Simulation summary

Calculations on the lanthanum magnesium indium telluride LaMgInTe4 (space group I-4, No. 82) with r2SCAN+rVV10 yield a density of 5.59 g/cm3, a decomposition energy ΔEd (compound minus competing phases) of 101 meV atom⁻¹ and a cohesion energy of 3.70 eV/atom.
Calculations on the copper magnesium oxide Cu4MgO5 (space group C2/c, No. 15) with r2SCANh yield a calculated minimum vertical gap between the valence and conduction bands of 2.60 eV, a density of 6.09 g/cm3 and a decomposition energy ΔEd (compound minus competing phases) of 68 meV atom⁻¹.
With r2SCAN, we obtain for Ga (space group P4_22_12, No. 94) (nonmagnetic calculation) a formation enthalpy of 0.0 eV/atom.
With r2SCAN, we obtain for ZrCoPd2 intermetallic (space group P3m1, No. 156) (remark: the magnetic order is undecided) a largest local moment of 1.20 Bohr magnetons, a magnetization of 0.00 T, an absolute value of the spin polarization at EF of 0.00 % and an energy of the lowest non-ferromagnetic order relative to the ferromagnetic state of -1 meV per magnetic atom.
Calculations on Sc4Mn3Co3Al2 (space group P-6m2) with a learned potential, on a structure that the potential relaxed and DFT didn't yield an equilibrium volume V0 from ML force field relaxation only (no DFT relaxation) of 15.01 A^3/atom, a MLIP formation energy (MLIP-relaxed structure, no DFT relaxation) of -0.323 eV/atom and a ML-potential decomposition energy (negative if stable, structure relaxed by the potential and not by DFT) of 48 meV atom⁻¹.
With r2SCAN, we obtain for K2LiAlH6 (space group Fm-3m) a formation enthalpy of -0.4 eV/atom.
Calculations on MgZnSe2 (space group Pmn21) with r2SCAN+rVV10 yield a density of 4.25 g/cm3, a decomposition energy ΔEd (compound minus competing phases) of 25 meV atom⁻¹ and a cohesion energy of 3.35 eV/atom.
Calculations on the (211) surface of MnRu3 intermetallic (space group Pmmn, No. 59) with r2SCAN yield a γ_surf of 2.7 J m⁻².
Calculations on the cesium rubidium oxide CsRbO (space group R-3m, No. 166) with r2SCAN yield a density of 4.11 g/cm3, a decomposition energy ΔEd (compound minus competing phases) of 21 meV atom⁻¹ and a cohesion energy of 2.49 eV/atom.
Calculations on Ge3MoO9 (space group P1, No. 1) with r2SCAN yield a density of 5.12 g/cm3 and a cohesion energy of 5.06 eV/atom.
Calculations on BaInAlSi (space group Cm) with r2SCAN yield an atomic volume of 27 A^3/atom.
With r2SCAN, we obtain for the scandium zirconium oxide ScZr2O3 (space group P-62m, No. 189) a density of 5.98 g/cm3, a decomposition energy ΔEd (compound minus competing phases) of 164 meV atom⁻¹, a cohesion energy of 6.90 eV/atom and a DOS at EF of 0.35 per eV per atom.
Calculations on PbCd5O8H6F4 (space group P1, No. 1) with GW (G0W0 from HSE06) yield a calculated bandgap energy of 3.4 eV.
Calculations on Pt4Ge (space group P4/nmm) with r2SCAN yield a magnetic moment per atom of 0.0 μB per atom.
Calculations on NiIr6Ge14 (space group Im-3m) with r2SCAN yield a shear modulus G of 90 GPa and a Young modulus of 228 GPa.
With r2SCAN+rVV10, we obtain for the iron tin arsenide FeSnAs (space group P2_1/m, No. 11) a largest local moment of 1.93 Bohr magnetons, a magnetization of 0.00 T, an absolute value of the spin polarization at EF of 0.00 % and an energy of the lowest non-ferromagnetic order relative to the ferromagnetic state of -120 meV per magnetic atom.
With r2SCAN, we obtain for the copper platinum silicide Cu2PtSi (space group I4/mcm, No. 140) an atomic volume of 13 A^3/atom.
Calculations on GaZnNi3CoTi2 (space group R3m, No. 160) (double counting: fixed, bands: pbesol, kelvin: 600) with PBEsol+DMFT at 600 K with a fixed double counting yield a relative DMFT spectral weight of the magnetic ions at the poorer gap edge (taken as 0 for no gap or a gap set by a wide band) of 0.00 %.
Calculations on Ta3BC2 (space group I4_1/amd, No. 141) with r2SCAN yield a magnetic moment per atom of 0.0 μB per atom.
With r2SCAN, we obtain for MnP-type IrSi (space group Pnma, No. 62) an atomic volume of 14 A^3/atom. When it is measured, the volume is 13.99 Å³/atom (diffraction).
With r2SCAN+rVV10, we obtain for PtMnMgCuSe4 (space group P3m1, No. 156) a formation enthalpy of -0.6 eV/atom.
With DD-RSH-CAM with spin-orbit coupling, we obtain for MgGeO3 (space group Cc, No. 9) a calculated bandgap energy of 7.6 eV. Measurements on MgGeO3 (Pbca) find an optical gap of 5.68 eV (polycrystal, 295 K, diffuse reflectance).
Calculations on K2NiF4-type HfSr2O4 with PBE0 yield a formation enthalpy of -3.3 eV/atom.
Calculations on the (11-22) surface of MnFe6 intermetallic (space group P-6m2, No. 187) with r2SCAN yield a work function φ of 3.9 eV.